Computed values

We ran PBEsol on CuAu-ordered GaAlN2 (space group P-4m2) (remark: doubtful) and found that its κ_L along the c axis at 300 K is 106.9 W/m-K.
We ran PBEsol on cubic CdTe (+3% (001) biaxial strain) (remark: doubtful) and found that its κ_L along the c axis at 300 K is 5.689 W/m-K. As measured, unstrained CdTe (F-43m) has a thermal conductivity of 7.5 W/(m K) (300 K).
We ran PBEsol on rhombohedral AlBAs2 (space group #160) (at p = 5 GPa) (remark: doubtful) and found that its κ_L along the c axis at 300 K is 44.31 W/m-K.
When wurtzite ZnTe is calculated with PBEsol (remark: doubtful), the κ_L along the c axis at 300 K is 17.12 W/m-K. Experiment gives ZnTe (F-43m) a thermal conductivity of 18 W/(m K) (300 K).
When cristobalite-like BPO4 (at p = 4.5 GPa) is calculated with PBEsol (remark: doubtful), the κ_L along the c axis at 300 K is 55.78 W/m-K.
We ran PBEsol on trigonal ordered Ge0.25Si0.75 (space group #156) (-0.8% (0001) biaxial strain) (remark: doubtful) and found that its κ_L along the c axis at 300 K is 41.07 W/m-K. As measured, Ge0.25Si0.75 (alloy, amorphous) has a thermal conductivity of 0.76 W/(m K) (298 K, cross-plane, sputtered film).
We ran PBEsol on GeSiC2 (space group R3m) (remark: doubtful) and found that its κ_L along the c axis at 300 K is 119.4 W/m-K.
When zinc-blende AlP (+2% uniaxial deformation along [111]) is calculated with PBEsol (remark: doubtful), the κ_L along the c axis at 300 K is 80.46 W/m-K. Experiment gives unstrained AlP (cubic, F-43m) a thermal conductivity of 92 W/(m K).
We ran PBEsol on tetragonal Al3P2Sb (space group #119) (-0.8% (001) biaxial strain) (remark: doubtful) and found that its κ_L along the c axis at 300 K is 13.59 W/m-K.
We ran PBEsol on wurtzite ZnO (space group #186) (at p = 8 GPa) (remark: doubtful) and found that its κ_L along the c axis at 300 K is 47.98 W/m-K and its average lattice thermal conductivity of the isotopically pure crystal at 300 K is 45.84 W/m-K. In the lab, ZnO (P63mc) at ambient pressure shows a thermal conductivity of 54 W/(m K) (single crystal, along c, 300 K).
When delafossite CuLaO2 (space group R-3m) is calculated with PBEsol (remark: doubtful), the κ_L along the c axis at 300 K is 16.40 W/m-K.
We ran PBEsol on rhombohedral ordered Sc0.5In0.5N (space group #160) (at p = 10 GPa) (remark: doubtful) and found that its κ_L along the c axis at 300 K is 32.74 W/m-K.